First-principles data

* WCo3PtNi3 in P-4m2, -2% uniaxial strain parallel to [110]: DFT-PBEsol calculated band gap 0.00 eV
* Li9Ge4 in P63/mmc, +2.4% uniaxial strain along [0001]: DFT-PBE calculated band gap 0.00 eV
* ZrTaSiGe in Pmm2: DFT (LDA) volume 16.7 Å³/atom
* Ta4WC5 in R-3m: DFT-PBE volume 11.0 Å³/atom
* Gd3Pt2Al2 in Pbcm: PBE+U formation energy -0.91 eV/atom
* Sn3Ge3N8 in R-3m: SevenNet-0 (machine-learned potential) elastic constant C44 73.13 GPa, Poisson's ratio (Hill average) 0.295, Vickers hardness (empirical estimate) 12.34 GPa, longitudinal speed of sound in a polycrystal 6.429 km/s, transverse speed of sound in a polycrystal 3.468 km/s, elastic Debye temperature 503.8 K
* pyrochlore lutetium dititanate in Fd-3m: DFT-PBE (remark: doubtful: it includes the strain energy of another functional's geometry) formation energy -3.23 eV/atom
* T2-MgAl2C2 in P-3m1: MACE-MPA-0+D3(BJ) (machine-learned potential) volume 11.3 Å³/atom [measured: volume = 11.49 Å³/atom (298 K, diffraction)]
* ZrTi2PdSi4 in Pm: PET-OMat-S (machine-learned potential) lowest optical phonon at the zone centre (negative if imaginary) 88.99 cm⁻¹
* Ti3SeS2 in P-6m2, -1% uniaxial strain parallel to [0001]: rSCAN (remark: doubtful) density of states within about 0.2 eV of the Fermi level 0.195 states/eV per atom
* TaVS5 in I4mm, at the lattice parameters of TaNbS5: DFT-r2SCAN density of states within about 0.2 eV of the Fermi level 0.617 states/eV per atom
* elpasolite Rb2KInF6: PET-MAD-S 1.6 (machine-learned potential) volume 19.0 Å³/atom [measured: volume = 18.78 Å³/atom (298 K, diffraction)]
* InSb in P4/nmm: DFT (LDA) (remark: doubtful) density of states within about 0.2 eV of the Fermi level 0.221 states/eV per atom, mean Fermi velocity 6.492 10⁵ m/s
* orthorhombic TBCCO-2201 in Cmce: DFT-PBE volume 16.7 Å³/atom [measured: volume = 15.87 Å³/atom (diffraction)]
* TaVCo6 in P-6m2, under 8 GPa pressure: DFT-r2SCAN calculated band gap 0.00 eV
* AgMnF3 in R-3: PBE+U volume 15.5 Å³/atom